α-TeI: theory against experiment

Density: calculated: r²SCAN+D4 5.29 g/cm³; PBE+D3(BJ) 5.63 g/cm³; r²SCAN+rVV10 5.42 g/cm³ | experiment: 5.49 g/cm³ (α, single crystal); 5.41 g/cm³ (α, single crystal, observed density, direct density measurement)
Band gap: calculated: PBE+D3(BJ) 0.54 eV; HSE06 hybrid DFT 1.43 eV; r²SCAN+rVV10 0.94 eV; DFT-LDA 0.31 eV; PBE0@PBE 1.83 eV; GLLB-SC 1.24 eV; r²SCAN+D4 1.00 eV | experiment: 1.32 eV (α, single crystal, 300 K, direct, optical absorption); 1.1 eV (300 K, thermal activation); 1.3 eV (α, single crystal, electrical conductivity vs temperature)
Formation energy: calculated: r²SCAN+rVV10 -0.082 eV/atom; r²SCAN+D4 -0.083 eV/atom | experiment: -7.91 kJ/mol, or -0.041 eV/atom (formation enthalpy, α, 298.15 K, e.m.f.); -7.95 kJ/mol, or -0.0412 eV/atom (formation enthalpy, α, 298.15 K, vapour pressure)
Electronic dielectric constant: calculated: r²SCAN+rVV10 shifted to the HSE06 gap 10.3 | experiment: 12 (α)
Volume: calculated: r²SCAN+rVV10 39.02 Å³/atom; MACE-MPA-0+D3(BJ) (machine-learned potential) 37.88 Å³/atom; PBE+D3(BJ) 37.53 Å³/atom; r²SCAN+D4 39.94 Å³/atom | experiment: 38.50 Å³/atom (diffraction)